Na2FBr [Pmmn], -2.4% biaxial strain in the (100) plane, other dimensions held / DFT-PBE / calculated band gap 3.47 eV
CuAu-ordered Ga₂PAs / HSE06@PBE / calculated band gap 1.80 eV [experiment: GaP0.5As0.5 (alloy, F-43m): band gap = 2.05 eV]
ScB₂N₃ [Amm2], using the AlB₂N₃ cell parameters / DFT-HSE06 / calculated band gap 1.71 eV
α-PbO2-type titanium dioxide, -3% [010] uniaxial strain, lateral dimensions fixed / DFT-PBE / calculated band gap 2.60 eV [experiment: TiO2 (Pbcn): band gap = 3.18 eV (powder, nanostructure, valence-loss EELS and UV-VIS diffuse reflectance)]